formula & symmetry & system & theory & remark & result & experimental value \\
\hline
Nb$_2$CN & #166 & - & time-dependent r2SCAN & - & main EELS peak energy (TDDFT) 24.9 eV & - \\
TlBiO$_2$ & #15 & - & DD-RSH-CAM with spin-orbit coupling & - & calculated band-gap energy 2.61 eV & - \\
Si$_2$Te$_3$ & #8 & temperature: 300 & r2SCAN+rVV10 & - & κ$_L$ along c at 300 K (r2SCAN-BTE) 0.37 W/mK & - \\
CdVO$_3$ & #63 & - & r2SCAN+U & - & average volume per atom 16.2 Å^3/atom & CdVO3 (Pnma): volume 13.39 Å³/atom (diffraction) \\
CaMnSn & #129 & - & DFT (r2SCAN) & - & formation enthalpy -0.54 eV/atom & - \\
LiNi6RhH10 & Cmmm & - & DFT (r2SCAN) & - & average volume per atom 6.8 Å^3/atom & - \\
ZnF$_2$ & #164 & - & HSE06+D3 & - & average volume per atom 12.2 Å^3/atom & ZnF2 (P42/mnm): volume 11.56 Å³/atom (293 K, diffraction) \\
Ca$_2$(O$_2$)F$_2$ & #2 & - & r2SCAN+rVV10 & - & B$_0$ 97 GPa & - \\
ZnGa$_2$SnAs$_4$ & #82 & - & r2SCAN+rVV10 & - & formation enthalpy -0.34 eV/atom & - \\
Pb$_2$P$_2$Se$_6$ & #148 & - & DFT (r2SCAN) & - & average volume per atom 29.4 Å^3/atom & - \\
DyNiGa$_4$ & #63 & - & DFT (r2SCAN) & - & root-mean-square band velocity at E$_F$ 7.07 10⁵ m/s; plasma frequency anisotropy ω$_p$,mid/ω$_p$,min 1.4 & - \\
CaSO$_4$ & #14 & - & r2SCAN+rVV10 & - & formation enthalpy -2.41 eV/atom & CaSO4 (anhydrite, Cmcm): formation enthalpy -1434.5 kJ/mol (298 K) \\
LaGdAl$_2$O$_6$ & #155 & - & DFT (r2SCAN) & the magnetic order is undecided & net magnetic moment μ 0.70 μB/atom & - \\
Al$_3$SiCN$_3$ & #31 & - & DFT (r2SCAN) & - & average volume per atom 10.4 Å^3/atom & - \\
AgAs$_6$ & #148 & - & DFT (r2SCAN) & - & average volume per atom 22.3 Å^3/atom & - \\
CoNiSi$_4$ & #141 & - & DFT (r2SCAN) & - & ρ$_{calc}$ 5.04 g cm⁻³; energy above the convex hull of competing phases -29 meV per atom; E$_{coh}$ per atom 5.10 eV/atom; DOS at E$_F$ 0.17 per eV per atom & - \\
ThZrNi$_2$InBi & #43 & - & DFT (r2SCAN) & - & ρ$_{calc}$ 9.65 g cm⁻³; energy above the convex hull of competing phases 65 meV per atom; E$_{coh}$ per atom 4.81 eV/atom & - \\
Sc$_2$NbB$_5$ & #51 & - & DFT (r2SCAN) & - & formation enthalpy -0.88 eV/atom & - \\
SrRu$_2$As$_2$ & #139 & - & DFT (r2SCAN) & - & ρ$_{calc}$ 7.34 g cm⁻³; energy above the convex hull of competing phases -117 meV per atom; E$_{coh}$ per atom 4.79 eV/atom; DOS at E$_F$ 0.33 per eV per atom & - \\
Ag$_2$Au$_3$ & #83 & - & DFT (r2SCAN) & - & net magnetic moment μ 0.00 μB/atom & - \\
WBeSiC$_2$ & #156 & - & DFT (r2SCAN) & - & G-modulus 153 GPa; modulus of elasticity 368 GPa & - \\
Sc$_6$Fe$_{16}$Ga$_7$Ge & #225 & - & DFT (r2SCAN) & - & G-modulus 42 GPa; modulus of elasticity 113 GPa & - \\
GaGeAs & Pmn21 & - & hybrid DFT (HSE06) & - & calculated band-gap energy 1.14 eV & - \\
Bi$_2$O$_3$ & #56 & - & DFT (r2SCAN) & - & electron effective mass 0.51 m₀ & - \\
MgBe$_{25}$Te$_{26}$ & #143 & temperature: 300 & DFT (r2SCAN) & - & average LTC at 300 K excluding isotope scattering, from r2SCAN Boltzmann transport calculations 36.43 W/mK; four-phonon scattering fraction for heat-carrying modes at 300 K from the Boltzmann transport equation with r2SCAN 9.0 %; κ-weighted median phonon MFP (r2SCAN, BTE, 300 K) 124.9 nm & - \\
Ag2Be6GaAlO10 & Pm, No. 6 & - & DFT (r2SCAN) & - & κ-weighted median phonon MFP (r2SCAN, BTE, 300 K) 39.8 nm; four-phonon scattering fraction for heat-carrying modes at 300 K from the Boltzmann transport equation with r2SCAN 5.2 % & - \\
CsAg3Hg2SnAs4Se12 & P-42c & - & r2SCAN+rVV10 & - & average volume per atom 28.2 Å^3/atom & - \\
TlS & #225 & - & DFT-PBEsol & - & average volume per atom 23.4 Å^3/atom & TlS (I4/mcm): volume 25.76 Å³/atom (diffraction) \\
GaSe & #164 & - & r2SCAN with independent particles and HSE06's gap & - & polarization anisotropy of the absorption onset 1.25 eV; independent-particle electronic dielectric constant 7.44; theoretical maximum solar cell efficiency for a film 500 nm thick 22.7 %; absorption coefficient at 589 nm 1.44 per μm & GaSe (phase not stated): electronic permittivity 7 (single crystal, optical dielectric constant) \\
LiMn$_3$Te$_4$ & #215 & double counting: fixed, bands: r2scan, kelvin: 600, wavelength: 5000 & r2SCAN+DMFT at 600 K with no U on the anions and a fixed double counting & - & PM-phase bandgap E$_g$ in the DMFT calculation of optical spectra 0.0 eV; DMFT-calculated reflectivity R at λ = 5000 nm 70 %; DMFT absorption coefficient at 5000 nm 13.3 per μm; DMFT optical spectral weight below 0.5 eV relative to band theory 49 %; flat-surface solar absorptivity calculated by DMFT 71 %; DMFT-calculated visible light transmission (VLT) through a 10 nm metal layer 54 % & - \\
HfO$_2$ & #205 & - & DFT (r2SCAN) & - & formation enthalpy -3.65 eV/atom & HfO2 (monoclinic, P21/c): formation enthalpy -1144.7 kJ/mol, or -3.9547 eV/atom (298 K) \\
CsInSb4 & Pnma & - & DFT (r2SCAN) & - & ρ$_{calc}$ 5.21 g cm⁻³; energy above the convex hull of competing phases -30 meV per atom; E$_{coh}$ per atom 2.55 eV/atom & - \\